DFT results

formula  space group  case  measured  functional  calculated electronic band gap [eV]
Ca$_3$PbS$_4$  P4/mmm  -  -  HISS  1.88
Ba$_3$Lu$_4$O$_9$  R3  -  band gap 5.64 eV (powder, diffuse reflectance)  DFT-HSE06  5.01
PtAl$_5$  P$\bar{3}$m1  -  -  WC  0.00
CdTlAs$_3$O$_6$  R3  -  -  B3PW91  4.00
Pt2CuAl  I4/mmm  -  -  LAK  0.00
Li2O  P42/mnm  +0.75% uniaxial strain along [100]  unstrained Li2O (Fm-3m): optical gap 6.6 eV (optical absorption)  DFT-HSE06  5.19
α-magnesium sesquicarbide  -  (001) in-plane biaxial strain of -1.2%  -  r²SCAN+rVV10  2.08
PdTe$_5$  P2/m  +5.4% shear, axes [100] and [010]  -  HISS  0.00